Relaxed structures from a DFT study of Y on Ti's site in BaTiO3 (P4mm)

They can include metastable forms and reference structures, such as a clean host or a free molecule. Learned potentials proposed many of the starting structures, and made any amorphous part.

A periodic cell (Ba26O78Ti25Y, charge +1), relaxed in r2SCAN:
130
Lattice="11.9159 3.972 0 0 11.9159 -4.1134 3.972 0 12.3402" pbc="T T T"
O 1.981 11.558 -2.602
Ti 9.88 9.957 -2.157
Ti 5.903 9.953 -2.122
Ti 9.9 13.916 -2.131
O 1.977 7.937 -2.017
O 5.95 7.917 -1.988
O 7.958 9.903 -1.999
O 11.918 9.926 -1.991
O 5.998 11.882 -1.99
O 9.923 11.89 -1.993
O 7.977 13.874 -1.977
O 3.987 9.89 -1.896
O 11.906 13.854 -1.892
Ti 1.925 9.727 -1.754
O 1.974 2.011 -0.188
Ba 3.975 3.977 -0.051
Ba 7.921 3.969 -0.046
Ba 3.999 7.902 0.046
Ba 7.923 7.939 -0.032
Ba 11.873 7.947 -0.049
Ba 7.933 11.917 -0.003
O 6.005 1.994 0.111
O 5.943 5.942 0.123
O 1.966 5.984 0.102
O 9.86 5.961 0.1
O 5.965 9.922 0.122
O 9.907 9.915 0.132
O 1.973 9.992 0.085
Ba 4.046 11.912 0.078
Ba 11.836 11.868 0.057
O 9.908 13.9 0.147
Y 1.967 1.96 2.004
Ti 5.988 1.989 1.967
Ti 5.947 5.936 1.968
Ti 9.865 5.949 1.952
Ti 1.972 5.969 1.95
Ti 5.966 9.903 1.965
Ti 9.907 9.896 1.976
Ti 9.886 13.882 1.995
O 4.127 1.913 2.136
O 9.874 3.939 2.113
O 5.961 3.972 2.125
O 1.967 4.095 2.113
O 11.726 5.893 2.135
O 3.956 5.975 2.122
O 7.883 5.952 2.14
O 9.882 7.946 2.118
O 1.968 7.991 2.106
O 5.94 7.95 2.11
Ti 1.967 9.931 2.129
O 3.945 9.938 2.104
O 7.921 9.932 2.123
O 11.88 9.944 2.12
O 5.94 11.915 2.109
O 9.908 11.923 2.124
O 11.923 13.912 2.114
Ba 3.985 3.974 4.124
Ba 7.912 3.963 4.123
Ba 3.955 7.919 4.102
Ba 7.925 7.923 4.104
Ba 11.88 7.947 4.114
Ba 3.956 11.945 4.089
Ba 7.937 11.932 4.08
Ba 11.889 11.898 4.102
Ba 11.804 3.96 4.193
O 5.938 9.91 4.16
O 9.899 9.914 4.235
O 13.885 9.947 4.244
O 9.949 13.906 4.203
O 13.903 13.894 4.175
O 1.962 1.884 4.267
O 5.975 1.995 4.278
O 5.93 5.988 4.276
O 9.875 5.963 4.263
Ti 5.936 9.944 5.95
Ti 9.901 13.925 6.044
Ti 5.942 5.951 6.123
Ti 9.887 5.964 6.103
Ti 13.87 5.952 6.13
Ti 9.923 9.925 6.074
Ti 13.897 9.927 6.077
O 5.945 11.912 6.146
Ti 13.859 13.898 6.078
O 3.946 1.995 6.23
Ti 5.94 1.98 6.152
O 7.946 1.999 6.248
O 5.939 4.013 6.234
O 9.912 3.989 6.232
O 3.944 5.978 6.242
O 11.889 5.971 6.231
O 13.884 7.94 6.205
O 9.895 7.962 6.242
O 11.89 9.926 6.225
O 3.989 9.951 6.241
O 7.892 9.956 6.249
O 9.945 11.915 6.201
O 13.9 11.933 6.222
O 11.948 13.896 6.198
O 13.882 3.968 6.26
O 7.911 5.988 6.257
O 5.935 8.028 6.311
Ba 8.059 11.961 8.123
Ba 3.951 3.966 8.205
Ba 7.921 3.968 8.21
Ba 11.878 3.989 8.214
Ba 3.937 7.948 8.226
Ba 7.927 7.964 8.236
Ba 11.883 7.964 8.206
Ba 11.909 11.91 8.199
O 5.947 1.999 8.265
O 5.934 5.982 8.335
O 9.892 5.978 8.336
O 13.859 5.966 8.305
O 13.894 9.94 8.335
O 13.906 13.893 8.347
O 9.898 9.925 8.363
O 5.955 10.457 8.715
Ti 5.918 1.94 10.235
Ti 5.92 5.872 10.185
Ti 9.901 5.991 10.181
Ti 13.857 5.989 10.155
O 3.93 1.983 10.275
O 7.974 1.986 10.276
O 5.946 3.997 10.279
O 9.927 3.956 10.327
O 13.873 3.959 10.297
O 11.892 5.95 10.314
O 7.928 5.955 10.347
O 13.89 7.921 10.326
Ba 15.749 4.007 12.235

A periodic cell (Ba12O36Ti11Y, charge +1), relaxed in HSE06 with forces of up to 0.19 eV/Å left:
60
Lattice="-3.972 -7.944 -4.1134 3.972 -7.944 4.1134 -7.944 3.972 4.1134" pbc="T T T"
Ti -5.995 -5.949 -2.178
O -4.15 -6.024 -1.987
O -8.016 -5.941 -1.96
O -3.941 -10.001 -1.884
Ti -2.104 -10.14 -1.767
Ba -7.845 -3.926 -0.135
Ba -3.994 -3.965 -0.012
Ba -0.021 -3.956 -0.007
O -2.04 -13.883 0.125
O -5.977 -9.919 0.08
O -1.941 -9.882 0.063
Ba -4.116 -7.957 0.07
O -1.956 -6.06 0.133
O -6.011 -5.937 0.136
O -5.896 -1.964 0.077
O -1.951 -1.987 0.188
O -9.899 -5.37 0.549
O -9.903 -4.327 1.557
Ti -5.948 -1.991 1.946
Ti -6.105 -9.95 2.02
Ti -6.063 -5.96 1.952
Ti -2.061 -5.939 1.965
Y -9.933 -2.027 1.998
Ti -2.052 -1.949 2.017
O -1.957 -11.889 2.083
O 2.031 -11.801 2.116
O -7.942 -9.911 2.084
O -3.837 -9.915 2.055
Ti -2.026 -9.886 2.055
O 0.089 -9.911 2.092
O -1.928 -7.982 2.123
O -9.903 -7.946 2.082
O -5.934 -7.921 2.063
O 2.007 -7.903 2.1
O -3.907 -5.995 2.092
O 0.054 -5.954 2.095
O -5.895 -3.962 2.093
O -1.975 -4.037 2.093
O -7.764 -2.027 2.106
O -3.935 -2.001 2.12
O -2.028 -0.021 2.113
O -7.877 -5.994 2.22
O -5.929 0.038 2.16
O -5.932 -9.917 3.927
Ba -4.001 -7.939 4.035
Ba 3.85 -7.928 4.026
Ba -7.929 -7.969 4.123
Ba 0.015 -7.955 4.081
Ba -7.874 -4.004 4.141
Ba -3.984 -3.961 4.056
Ba -3.975 0.003 4.092
O -1.988 -6.003 4.159
O -5.899 -5.939 4.247
Ba -0.089 -4 4.158
O -5.949 -1.982 4.236
Ti -2.013 -5.959 5.932
Ti -6.047 -2.055 6.041
Ti -5.978 -5.978 6.054
O -1.985 -3.987 6.133
O -3.888 -5.94 6.286

A periodic cell (Ba12O36Ti11Y, charge +1), relaxed in DD-RSH-CAM with forces of up to 0.16 eV/Å left:
60
Lattice="-3.972 -7.944 -4.1134 3.972 -7.944 4.1134 -7.944 3.972 4.1134" pbc="T T T"
Ti -5.992 -5.954 -2.172
O -1.965 -11.918 -2.029
O -4.154 -6.016 -1.989
O -8.025 -5.942 -1.969
O -3.937 -10.008 -1.874
Ti -2.105 -10.142 -1.76
Ba -7.854 -3.93 -0.139
Ba -3.987 -3.964 -0.016
Ba -0.03 -3.955 -0.012
O -2.041 -13.889 0.138
O -5.982 -9.919 0.086
O -1.942 -9.897 0.069
Ba -4.117 -7.961 0.071
O -1.953 -6.05 0.139
O -5.894 -1.968 0.076
O -6.015 -5.942 0.151
O -1.946 -1.984 0.21
O -9.901 -5.341 0.595
O -9.903 -4.32 1.613
Ti -5.946 -1.995 1.932
Ti -6.108 -9.954 2.019
Ti -2.023 -9.894 2.044
Ti -6.06 -5.965 1.957
Ti -2.054 -5.943 1.964
Y -9.931 -2.004 1.998
Ti -2.051 -1.956 2.025
O -1.961 -11.892 2.084
O 2.031 -11.783 2.108
O -7.944 -9.915 2.085
O -3.83 -9.919 2.057
O 0.09 -9.907 2.084
O -1.93 -7.984 2.111
O -5.937 -7.926 2.062
O 2.007 -7.902 2.099
O -3.903 -5.993 2.086
O 0.057 -5.958 2.094
O -5.899 -3.959 2.085
O -1.977 -4.037 2.096
O -7.757 -2.019 2.096
O -3.935 -2 2.115
O -5.93 0.042 2.144
O -2.027 -0.021 2.118
O -7.869 -6 2.223
O -5.939 -9.928 3.922
Ba -4 -7.944 4.02
Ba 3.856 -7.932 4.029
Ba -3.984 -3.956 4.048
Ba -7.927 -7.968 4.117
Ba 0.015 -7.965 4.075
O -1.987 -6.004 4.149
Ba -7.877 -4.002 4.132
Ba -3.974 -0.002 4.086
Ba -0.092 -3.997 4.159
O -5.951 -1.981 4.246
O -5.896 -5.933 4.251
Ti -2.013 -5.966 5.915
Ti -5.978 -5.966 6.047
Ti -6.043 -2.049 6.039
O -1.989 -3.99 6.126
O -3.883 -5.937 6.274

A periodic cell (Ba12O36Ti11Y, charge +1), relaxed in r2SCAN with forces of up to 0.12 eV/Å left:
60
Lattice="-3.972 -7.944 -4.1134 3.972 -7.944 4.1134 -7.944 3.972 4.1134" pbc="T T T"
Ti -6.001 -5.943 -2.161
O -4.138 -6.033 -1.99
O -8.007 -5.945 -1.962
O -3.942 -9.988 -1.908
Ti -2.066 -10.131 -1.775
Ba -7.829 -3.929 -0.104
Ba 0.017 -11.946 0.023
O -5.978 -9.921 0.04
Ba -7.942 -7.93 0.001
Ba -3.981 -3.97 0
Ba -0.021 -3.95 0.004
O -2.039 -13.881 0.093
O -1.954 -9.877 0.068
Ba -4.091 -7.956 0.067
O -1.961 -6.06 0.134
O -5.997 -5.935 0.122
O -5.904 -1.957 0.058
O -1.965 -1.987 0.141
O -9.903 -5.431 0.479
O -9.912 -4.336 1.506
Ti -6.054 -9.948 2.023
Ti -6.033 -5.965 1.977
Ti -2.043 -5.941 1.988
Y -9.931 -2.043 2.005
Ti -5.93 -1.993 1.991
Ti -2.027 -1.954 2.033
O -1.962 -11.902 2.073
O 2.018 -11.814 2.11
O -7.95 -9.917 2.071
O -3.885 -9.922 2.052
Ti -2.012 -9.884 2.095
O 0.051 -9.916 2.094
O -9.906 -7.96 2.076
O -1.944 -7.974 2.125
O -5.938 -7.922 2.062
O 1.99 -7.911 2.085
O -3.93 -5.984 2.102
O 0.038 -5.95 2.093
O -5.901 -3.958 2.1
O -1.975 -4.02 2.091
O -7.774 -2.028 2.103
O -3.941 -1.995 2.107
O -2.024 -0.02 2.104
O -7.9 -5.99 2.209
O -5.936 0.049 2.173
O -5.936 -9.917 3.934
Ba 3.844 -7.919 4.032
Ba 0.017 -7.953 4.106
Ba -4 -7.94 4.074
Ba -3.981 -3.96 4.075
O -1.986 -5.998 4.151
O -5.914 -5.945 4.231
Ba -7.877 -3.999 4.151
Ba -0.066 -3.993 4.153
O -5.945 -1.978 4.202
Ti -2.012 -5.951 5.953
Ti -5.981 -5.97 6.084
O -1.982 -3.984 6.142
Ti -6.024 -2.041 6.057
O -3.909 -5.934 6.267
